{"formula": "SrRuO3", "sg": "Imma, #74", "xc": "HSE06", "calculated electronic band gap [eV]": 0.00, "observed": "SrRuO3 (Pnma): band gap 0 eV (a metal, no gap)"}
{"formula": "CTe2", "sg": "P42/mnm", "xc": "HSE12", "calculated smallest direct gap [eV]": 2.564, "directional harmonic mean hole mass ⟨1/mh*⟩⁻¹ [m0]": 0.646}
{"formula": "Ga2SeS", "sg": "R3m, #160", "case": "-1% biaxial strain in the (0001) plane", "xc": "rev-vdW-DF2", "remark": "without LO-TO splitting", "ω_max(Γ) [1/cm]": 332, "observed": "unstrained GaSe0.5S0.5 (alloy, layered hexagonal, P63/mmc): highest zone-centre phonon 340 cm⁻¹ (Raman spectroscopy)"}
{"formula": "Cs3Cl2Br", "sg": "P-6m2", "xc": "PET-OMat-S (machine-learned potential)", "V/N [Å³ per atom]": 46.2}
{"formula": "D019 MoIr3", "xc": "WC", "density of states N(E) averaged over approximately EF ± 0.2 eV [states/eV per atom]": 0.599}
{"formula": "C12H36Cl12O6S6Tc3", "sg": "P-1, #2", "xc": "BEEF-vdW", "largest single-site spin moment (m_max) [μB]": 2.377}
{"formula": "CaSrO4", "sg": "C2/m, #12", "case": "at 12 GPa", "xc": "LDA", "V/N [Å³ per atom]": 11.2}
{"formula": "C6H10Cl4N4Pt", "sg": "P-1", "case": "at 1.5 GPa", "xc": "HSE06+D3", "largest Cl–ligand distance in the first coordination shell [Å]": 2.295, "relative volume variation [%]": -9.022}
{"formula": "Mg2Sc2Co", "sg": "I4/mmm", "case": "at 4 GPa", "xc": "LAK", "V/N [Å³ per atom]": 19.6}
{"formula": "YCuF6", "sg": "R-3, #148", "xc": "HSE06", "remark": "doubtful: it relaxed to a cell whose proportions differ from the given one's by over 8%", "calculated electronic band gap [eV]": 3.93}
{"formula": "Sr2AgAuO4", "sg": "C2/m, #12", "xc": "PBEsol", "θD from elastic constants [K]": 286.5}
{"formula": "Ni2CuAl4", "sg": "R-3m, #166", "xc": "SCAN", "remark": "doubtful: it includes the strain energy of another functional's geometry", "formation energy from the elements [eV per atom]": -0.57}
{"formula": "HfMnAu6", "sg": "C2/m", "xc": "r2SCAN", "calculated electronic band gap [eV]": 0.00}
{"formula": "Pb4SSe2Te", "sg": "C2/m, #12", "case": "+0.75% biaxial strain in the (001) plane", "xc": "GFN1-xTB (tight binding)", "V/N [Å³ per atom]": 26.2}
{"formula": "MoIr2Co", "sg": "Ama2, #40", "case": "+1% uniaxial strain along [100]", "xc": "PBEsol+DMFT", "largest screened d-shell local moment in the paramagnetic phase [μB]": 0.383, "largest instantaneous d-electron local moment [μB]": 1.769, "quasiparticle mass enhancement factor m*/mb": 1.382}
{"formula": "Y4Ta3NbO16", "sg": "C2, #5", "xc": "PBEsol", "V/N [Å³ per atom]": 12.1}
{"formula": "VNi5", "sg": "Cmmm, #65", "case": "-3% uniaxial strain along [001]", "xc": "MEAM (force field)", "remark": "doubtful: it relaxed to a cell whose proportions differ from the given one's by over 8%", "V/N [Å³ per atom]": 11.4}
{"formula": "PdCo6Au2In3", "sg": "P3m1, #156", "xc": "r2SCAN", "density of states N(E) averaged over approximately EF ± 0.4 eV [states/eV per atom]": 0.620, "spin polarisation in the vicinity of the Fermi level [%]": -55.34, "largest single-site spin moment (m_max) [μB]": 2.134}
{"formula": "Ta3Ir3Ge2Si", "sg": "P-62m", "xc": "r2SCAN-L", "remark": "doubtful: the average over energy may be far from the value at the Fermi level itself, and can even change the other way", "density of states N(E) averaged over approximately EF ± 0.2 eV [states/eV per atom]": 0.822}
{"formula": "In3AuO6", "sg": "P-1, #2", "case": "at 2 GPa", "xc": "r2SCAN", "lattice parameter along the a axis [Å]": 3.341, "b lattice parameter [Å]": 5.412, "density ρ [g/cm^3]": 8.615, "avg. NN distance rNN [Å]": 2.069, "In-site bond distance averaged over the first neighbor shell [Å]": 2.195}
{"formula": "Cu8Al", "sg": "C2/m, #12", "xc": "BLYP", "remark": "doubtful", "density of states N(E) averaged over approximately EF ± 0.2 eV [states/eV per atom]": 0.285}
{"formula": "Pu3Ge", "sg": "P4mm", "xc": "r2SCAN", "V/N [Å³ per atom]": 23.0}
{"formula": "Cd3PrBi2", "sg": "P-3m1", "xc": "TASK", "net magnetization [μB per atom]": 0.46}
{"formula": "CsCuGeF6", "sg": "P312, #149", "xc": "PBEsol", "remark": "doubtful", "ε∞ (isotropic average)": 2.266, "long-wavelength refractive index n∞ averaged over polarisation directions": 1.506}
{"formula": "Ba5YC6", "sg": "C2/m, #12", "case": "on the lattice of Ba5YO6", "xc": "v2-sregTM", "density of states N(E) averaged over approximately EF ± 0.4 eV [states/eV per atom]": 1.051}
{"formula": "C14H24N2NiO15P4", "sg": "C2/c", "case": "at 0.5 GPa", "xc": "HSE06", "net magnetization [μB per atom]": 0.03}
{"formula": "Co2CuAl4", "sg": "C2/m, #12", "xc": "PET-OMat-S (machine-learned potential)", "V/N [Å³ per atom]": 13.6}
{"formula": "HfZrCo2Pt2Zn2", "sg": "P-4m2, #115", "xc": "SevenNet-l3i5 (machine-learned potential)", "V/N [Å³ per atom]": 15.4}
{"formula": "UPt4B", "sg": "P6/mmm, #191", "xc": "HSE06", "remark": "doubtful: the cells may be in different spin or electronic states, so their differences needn't come from the stated change", "density of states N(E) averaged over approximately EF ± 0.4 eV [states/eV per atom]": 0.319, "spin polarisation in the vicinity of the Fermi level [%]": 13.17, "largest single-site spin moment (m_max) [μB]": 2.059}
{"formula": "okayamalite (Ca2B2SiO7)", "case": "+1% uniaxial strain along [100]", "xc": "HSE06", "calculated electronic band gap [eV]": 7.64}
{"formula": "CsRbLi2Br4", "sg": "Imm2, #44", "case": "+3.6% shear strain between [100] and [010]", "xc": "r2SCAN", "conduction-band effective mass [m0]": 0.39}
{"formula": "Mg2Pb3Se4Te", "sg": "Imm2, #44", "xc": "r2SCAN", "conduction-band effective mass [m0]": 0.59}